crystal & space group & system & functional & result & experimental value \\
\hline
BeCdSn$_2$P$_4$ & I-4, #82 & - & r2SCAN & magnetization M 0.00 μ_B/atom & - \\
ordered BaHf$_{0.5}$Ti$_{0.5}$O$_3$ & Fm-3m, #225 & temperature: 300 & PET-OMAD, anharmonic (SCPH), static frequency at 300 K, on a structure that the potential relaxed and DFT didn't & static frequency of the lowest Γ-point optical phonon at room temperature from SCPH with a machine-learned potential 118 1/cm & - \\
Sc5Mo2 & I4/mmm & - & PBEsol & elastic shear modulus 40 GPa; E 102 GPa & - \\
Nb$_4$AlC$_3$ MAX phase & - & - & r²SCAN+rVV10 & volume per atom 12.9 Å3/atom & - \\
BaCa2V2O8 & P-3 & (10-11) surface & r²SCAN+U & specific surface energy 0.30 J m-2 & - \\
hcp Mg & P63/mmc & - & r²SCAN+rVV10 & volume per atom 22.5 Å3/atom & volume 23.79 Å³/atom (diffraction) \\
MnCoAl$_5$ & P4/mmm, #123 & - & r2SCAN & charge-current spin polarization P$_j$ (majority spin positive) 32 %; lowest plasma frequency ω$_p$ along any direction 4.96 eV; largest plasma energy ħω_p along any direction 5.21 eV; ρ$_{0λ}$ 14.2 10⁻¹⁶ Ω m²; best-axis ρλ product 13.4 10⁻¹⁶ Ω m²; worst-axis ρλ product 16.1 10⁻¹⁶ Ω m² & - \\
stannite Cu2ZnSiS4 & I-42m & (001) surface & r2SCAN & specific surface energy 0.51 J m-2 & - \\
Zr$_5$Hg$_3$ & P4/mmm, #123 & (001) surface & RPBE & RPBE-calculated hydrogen adsorption energy ΔE_H* -0.558 eV & - \\
BaMn$_2$O$_4$ & Pbcm, #57 & - & r²SCAN+rVV10 & elastic shear modulus 55 GPa; E 139 GPa & - \\
HgAl$_2$Se$_2$ & R-3m, #166 & - & rev-vdW-DF2 & volume per atom 27.6 Å3/atom & - \\
Pd$_{13}$Sn$_2$ & P-1, #2 & (2-10) surface & RPBE & specific surface energy 1.02 J m-2 & - \\